[PBEsol] TiW3Si2C6 (No. 156): calculated VBM–CBM gap = 0.00 eV
[SevenNet-l3i5+D3(BJ) (machine-learned potential)] CdHg3MgTe5 (No. 160): average volume per atom = 34.7 A^3/atom
[r²SCAN] Ti3MoNi4 (No. 166): calculated VBM–CBM gap = 0.00 eV
[rSCAN] MgS2 (No. 205): calculated minimum direct energy gap = 2.884 eV
[r²SCAN] HfNbInC (P-3m1): single-crystal elastic constant C33 = 273.4 GPa, single-crystal elastic constant C44 = 101.8 GPa, ν_H = 0.221, isotropic aggregate V_P = 5.438 km s⁻¹, shear sound speed (polycrystalline) = 3.254 km s⁻¹, Debye temperature from elastic constants = 419.7 K
[rVV10] Kr (No. 225): average volume per atom = 42.0 A^3/atom
[rev-vdW-DF2] TiSe2 (No. 62): average volume per atom = 22.1 A^3/atom; vs lab value: TiSe2 (P-3m1): volume 21.80 Å³/atom (diffraction)
[AK13] Ba2UCuO6 (No. 87): magnetic moment = 0.10 μB/atom